Simulation summary

InGa3N4 (space group P3m1, No. 156) was studied in PET-MAD-S 1.6 (machine-learned potential) (remark: without LO-TO splitting), where its highest zone-center phonon frequency equals 717 cm⁻¹. In experiments on SrTiO3 (I4/mcm), the band gap is 3.26 eV (perovskite, single crystal, 3 K, optical absorption). Within PBE, tetragonal strontium titanate (space group I4/mcm, No. 140) is found to have a calculated band gap of 2.0 eV. Bi2TiFeO6 (space group Amm2, No. 38) was studied in HSE06, where its largest spin moment on one atom equals 3.630 μB. Within HSE03, a 2D sheet of Bi2SSeTe (-1.5% in-plane biaxial strain) (remark: doubtful) is found to have an ionization potential of 6.1 eV. Within PET-OMAD-S (machine-learned potential), PdIn2Si2 (space group P-3m1, No. 164) is found to have a bulk modulus of 68 GPa. Mg3Zn2O5 (space group R-3m, No. 166) (at 2 gigapascals) was studied in PBEsol (remark: doubtful), where its hole mass (harmonic mean over directions) equals 1.098 m_e. AlMoCo2 (space group Cmmm, No. 65) was studied in AM05, where its volume equals 12 Å³ per atom. Ta2Mo2Co11Ni (space group Amm2, No. 38) was studied in PBEsol, where its formation energy equals -0.2 eV per atom. Within PET-OMat-S (machine-learned potential), Ba2RuSnO6 (space group P4/mmm, No. 123) ([100] axis strained uniaxially by +2%) is found to have a volume of 14 Å³ per atom. ScAl3C3 (space group P63/mmc) (+1% uniaxial strain along [0001], other dimensions held) was studied in r²SCAN, where its lowest optical phonon at the zone centre (negative if imaginary) equals 62.92 cm⁻¹. Within PBE, Fe6PtNi5 (space group P4/mmm) (-0.8% uniaxial strain along [110]) is found to have a lattice constant a of 2.568 Å, a lattice constant c of 21.50 Å, a density of 9.648 g/cm³, a mean distance to the nearest neighbour of 2.519 Å, a shortest distance from Ni to its first shell of neighbours of 2.514 Å and a longest distance from Ni to its first shell of neighbours of 2.568 Å. CoPt2NiGe4 (space group Pm) (+0.8% uniaxial strain along [100]) was studied in LAK, where its density of states within about 0.2 eV of the Fermi level equals 0.331 states/eV per atom. Within r²SCAN, ZrWC2 (space group Pmm2, No. 25) is found to have a volume of 12 Å³ per atom. Within AM05, calcium phosphide (space group P-3m1, No. 164) is found to have a mean electron effective mass of 0.60 electron masses. Experimentally, unstrained MgTa2O6 (P42/mnm) has a band gap of 4.28 eV (absorption edge in optical transmission). Within HSE06@PBE, MgTa2O6 (space group P42/mnm) (+3.6% uniaxial strain along [001], other dimensions held) is found to have a calculated band gap of 4.7 eV. GeS2 (space group P42/nmc) was studied in PBE+D3(BJ), where its lowest optical phonon at the zone centre (negative if imaginary) equals 47.41 cm⁻¹. wurtzite MgTe (space group P63mc) (+2.4% uniaxial strain along [0001]) was studied in PBE+D3 (remark: without LO-TO splitting), where its highest zone-center phonon frequency equals 264 cm⁻¹. WMoS2Te2 (space group P-6m2, No. 187) (at 2 gigapascals) was studied in LDA, where its volume equals 20 Å³ per atom. GaAlInP3 (space group P3m1, No. 156) (P3m1 configuration, 33% heteroatomic pairs) was studied in GFN1-xTB (tight binding), where its volume equals 23 Å³ per atom. Zr2TaCo3 (space group Cm, No. 8) (using the Ti2TaCo3 cell parameters) was studied in PBEsol, where its mean distance to the nearest neighbour equals 2.417 Å and its mean distance from the Zr site to its first shell of neighbours equals 2.667 Å. Within optB88-vdW, KLaHfNbO6 (space group F-43m) (at 2.5 GPa) is found to have a volume of 13 Å³ per atom. Within HSE06@PBE, SnGeSi6O16 (space group C2, No. 5) (+2% (010) biaxial strain) is found to have a calculated smallest direct gap of 5.832 eV. CdCrMnO4 (space group C2/c, No. 15) (+1.8% shear, axes [100] and [010]) was studied in PBEsol, where its mean distance to the nearest neighbour equals 1.962 Å, its shortest distance from O to its first shell of neighbours equals 1.890 Å and its longest distance from O to its first shell of neighbours equals 2.232 Å. Within PBE, Ni2Pt2GeSi3 (space group Pm) (-0.8% uniaxial strain along [010]) is found to have an energy relative to the unstrained cell of 0.255 meV/atom and a uniaxial stress, positive in tension of -0.900 GPa. AlB5P6 (space group P-62m, No. 189) was studied in PBE+D3(BJ) (remark: doubtful), where its mean electron effective mass equals 0.29 electron masses. sinoite (disilicon dinitride oxide) (at 10 gigapascals) was studied in HSE06, where its calculated smallest direct gap equals 7.399 eV. Within WC, RhAl3 (space group Pm-3m) is found to have a volume of 14 Å³ per atom. Measurements on TiO2 (I41/amd) find a smallest direct gap of 3.5 eV (anatase). anatase titanium dioxide was studied in PBEsol, where its calculated smallest direct gap equals 2.414 eV. In the lab, GeO2 (P42/mnm) shows a band gap of 4.6 eV (rutile). rutile germanium dioxide was studied in GW (G0W0@PBEsol), where its calculated band gap equals 3.7 eV. Within LDA, W3Zr5Si6Ge2 (space group Pmm2) is found to have a calculated band gap of 0.0 eV. Within PBE, ZrTiGe2 (space group Pmma, No. 51) (+4.5% shear, axes [010] and [001]) is found to have a calculated band gap of 0.0 eV. Within RPBE, In2PAs (space group P3m1, No. 156) is found to have a bulk modulus of 49 GPa.